| compound | symmetry | system | theory | remark | result | lab value |
|---|---|---|---|---|---|---|
| HfGeO₄ | P4̄m2 | - | revPBE | - | theoretical energy gap 0.86 eV | - |
| rock-salt LaN | Fm-3m | - | GGA-PBE | - | ΔE_f -1.32 eV atom⁻¹ | formation enthalpy = -299.2 kJ/mol (cubic, 298 K) |
| pyrophanite (MnTiO₃) | - | - | SevenNet-0 (machine-learned potential) | - | volume per atom 11.2 Å³/atom | volume = 10.89 Å³/atom (diffraction) |
| galena (PbS) | Fm3̄m | +0.8% uniaxial strain along [001] | r²SCAN | - | conduction-band effective mass 0.17 mₑ | unstrained PbS (halite, Fm-3m): electron mass = 0.16 m_e (density-of-states) |
| WSeTe | P6̄m2 | +1% biaxial strain in the (0001) plane | PET-OMat-S+D3(BJ) (machine-learned potential) | - | volume per atom 22.4 Å³/atom | - |
| CrNbO₄ | Cmmm | +0.75% uniaxial strain along [010] | GGA-PBE | - | D(E) averaged from about 0.2 eV below to about 0.2 eV above E_F 0.162 states/eV per atom; spin polarization around the Fermi energy 92.75 %; maximum spin magnetic moment on a single atom 2.326 μB; E_strained − E_unstrained 0.625 meV per atom; σ (uniaxial, tension positive) 2.353 GPa | - |
| NbWO₄ | Cmmm | - | PET-OMAD-S (machine-learned potential) | without LO-TO splitting | ω_max(Γ) 706 cm⁻¹ | - |
| ordered MgS₀.₇₅Te₀.₂₅ | Pm | +1.5% uniaxial strain along [010] | PW91 | - | conduction-band effective mass 0.23 mₑ | - |
| BaNbAsO₆ | P312 | - | HSE06@PBE | - | theoretical energy gap 3.78 eV | - |
| ZrTi₃Si₃Ge | Pm | - | PET-OMAD-S (machine-learned potential) | - | bulk elastic modulus 138 GPa | - |
| CdFePBr | - | sheet | GGA-PBEsol | not the ground state | E_vac − E_F 5.37 eV | - |
| ordered Sc₀.₅Al₀.₅N | R3̄m | -1% biaxial strain in the (10-10) plane | rev-vdW-DF2 | - | theoretical energy gap 0.72 eV | - |
| ordered MoS₁.₅Se₀.₅ | Pmn2₁ | -1.5% biaxial strain in the (010) plane | HSE06@PBE | - | theoretical direct gap E_g,dir 1.550 eV | - |
| ScB₃N₄ | Imm2 | at 3 GPa | r2SCAN+rVV10 | - | cell parameter a 2.641 angstrom; lattice parameter b 11.69 angstrom; cell parameter along the c axis 5.081 angstrom; ρ_calc 2.826 g/cm3; average distance from each atom to its closest neighbor 1.516 angstrom | - |
| WSnS₄ | P6̄m2 | - | r2SCAN+rVV10 | - | volume per atom 20.2 Å³/atom | - |
| BaTi2SnO6 | P4/mmm | - | SCAN | - | volume per atom 12.4 Å³/atom | - |